First-principles data

hexagonal BaIr$_2$In$_9$ in P6/mmm, #191 by GGA-PBEsol → mean atomic volume 24.3 Å^3/atom [expt.: volume = 24.16 Å³/atom (293 K, diffraction)]